Computed values

Calculations on Sc2S (space group P63/mmc) (on the lattice of Sc2Se) with DFT-PBEsol yield a ρ_ph(300 K) in the ab plane of 83.59 μΩ·cm, an e-ph resistivity at 300 K (I ∥ c) of 69.05 μΩ·cm, a total EPC strength λ of 0.533 and a mean free path l_e of conduction electrons at 300 K of 1.799 nm.
With DFT-HSE06, we obtain for lanthanum scandium indium telluride (La2ScIn3Te6) (space group #8) a hole effective mass (harmonic mean over directions) of 0.219 m_e, a max. Γ phonon freq. (computed cell) of 190.4 1/cm and a ScInTe2–LaInTe2 mixing energy (R3m endmembers as reference) of 14.36 meV per atom.
With DFT-r2SCAN, we obtain for LaAgPt2Tl2 intermetallic (space group #66) a frequency of the lowest Γ-point optical mode (negative values denote imaginary frequencies) of -59.16 1/cm.
Calculations on Ga2Al2In3P7 (space group Imm2) with DFT-r2SCAN (remark: without LO-TO splitting) yield a highest phonon wavenumber at q = 0 (without LO–TO splitting) of 434 1/cm.
Calculations on TiIrRhIn (space group I-4m2) with HSE12s yield a volume of 15.3 Å³ per atom.
Calculations on tin mercury zinc telluride (SnHg2ZnTe4) (space group #25) with MACE-MPA-0 (machine-learned potential) (remark: without LO-TO splitting) yield a highest phonon wavenumber at q = 0 (without LO–TO splitting) of 160 1/cm.
With DFT (LDA), we obtain for Y2AsN (space group #123) (at a pressure of 10 GPa) a volume of 17.4 Å³ per atom.
Calculations on AgCu2Pt intermetallic (space group #119) with LDA (VWN) (remark: doubtful) yield a mean magnitude of the group velocity on the Fermi surface of 7.693 10⁵ m/s.
Calculations on ordered Sc0.5Al0.5N (space group #166) ([1-100]–[11-20] shear strain: +2.25%) with MACE-MPA-0 (machine-learned potential) yield a strain energy of 2.461 meV per atom and a τ of 3.506 GPa.
Calculations on Ag4Zn2InGa (space group Cmmm) (+1.5% uniaxial strain along [001], other dimensions held) with PET-MAD-S 1.6 (machine-learned potential) (remark: without LO-TO splitting) yield a highest phonon wavenumber at q = 0 (without LO–TO splitting) of 165 1/cm.
With PBE0-1/3, we obtain for AgLi4NBr2 (space group #166) a stiffness matrix element C33 of 74.31 GPa, a stiffness matrix element C44 of 15.31 GPa, a Poisson's ratio (Hill) of 0.310, a polycrystalline longitudinal elastic wave velocity v_l of 4.030 km s⁻¹, a polycrystalline shear wave velocity of 2.114 km s⁻¹ and a θ_D from elastic constants of 278.3 K.
With MACE-MPA-0 (machine-learned potential), we obtain for indium gold antimonide (InAu2Sb) (space group #6) a frequency of the lowest Γ-point optical mode (negative values denote imaginary frequencies) of 31.72 1/cm.
With WC, we obtain for SrAgBi intermetallic (space group #109) (at a pressure of 1 GPa) a volume of 29.8 Å³ per atom. In experiments on SrAgBi (P63/mmc) at ambient pressure, the volume is 29.10 Å³/atom (diffraction).
With DFT-r2SCAN, we obtain for LuTiSi (space group P4/nmm) a theoretical density of 7.166 g/cm3, a mean nearest-neighbour (NN) spacing of 2.763 angstrom, a unit cell dimension a of 3.971 angstrom, a c-axis length of 7.373 angstrom and a ⟨d⟩ from the Si site to its 9 NNs of 2.821 angstrom. Measurements on it find a = 3.974 Å (powder X-ray diffraction).
With DFT-HSE06, we obtain for TaNb6Pd intermetallic (space group #200) a Poisson's ratio (Hill) of 0.362, a polycrystalline longitudinal elastic wave velocity v_l of 5.258 km s⁻¹, a polycrystalline shear wave velocity of 2.445 km s⁻¹ and a θ_D from elastic constants of 314.3 K.
Calculations on MgAgSe2O6 (space group C2/m) (+2.4% uniaxial strain along [100]) with SevenNet-l3i5 (machine-learned potential) yield a strain energy of 0.807 meV per atom and a uniaxial stress (tension positive) of 0.674 GPa.
With DFT-r2SCAN, we obtain for BaSrSn2Te4 (space group P2/m) a theoretical density of 5.466 g/cm3, a mean nearest-neighbour (NN) spacing of 3.276 angstrom, a unit cell dimension a of 8.137 angstrom, a b of 4.694 angstrom, a c-axis length of 8.196 angstrom and a β angle of the conventional unit cell of 109.3 degrees.
With DFT-PBEsol, we obtain for MgAl2GeN4 (space group #121) a B_0 of 181 GPa.
Calculations on titanium molybdenum vanadium silicide (TiMo2VSi4) (space group #25) with DFT-PBEsol yield a frequency of the lowest Γ-point optical mode (negative values denote imaginary frequencies) of 113.4 1/cm, a total EPC strength λ of 0.473 and a mean free path l_e of conduction electrons at 300 K of 4.811 nm.
With evGW@r²SCAN, we obtain for γ-gallium monoselenide ([11-20]–[1-100] shear strain: +3%) a computed direct gap E_g,dir of 2.473 eV. In experiments on unstrained GaSe (R3m), the band gap is 2.0 eV.
Calculations on magnesium metavanadate (MgV2O6) (space group #12) with DFT-HSE06 (remark: without LO-TO splitting) yield a highest phonon wavenumber at q = 0 (without LO–TO splitting) of 1058 1/cm. Measurements on MgV2O6 (C2/m) find a highest zone-centre phonon of 922 cm⁻¹ (monoclinic brannerite-type, powder, 300 K, Raman).
With PBEsol+DMFT, we obtain for LaCoNiP2 (space group I-4m2) (+1% biaxial strain in the (001) plane) a highest long-lived on-site d-electron moment in the paramagnetic (PM) phase of 0.443 Bohr magnetons, a largest unscreened (instantaneous) d-shell local moment of 1.441 Bohr magnetons and a quasiparticle mass enhancement of 1.439.
With TM, we obtain for lanthanum platinum silicide (La2PtSi3) (space group #44) (remark: doubtful: it includes the strain energy of another functional's geometry) an E_f of -1.02 eV per atom.
With N12, we obtain for molybdenum monoarsenide (MoAs) (space group #129) a (ρλ)_ab of 8.690 10⁻¹⁶ Ω m² and a ρλ along the c-axis of 11.68 10⁻¹⁶ Ω m².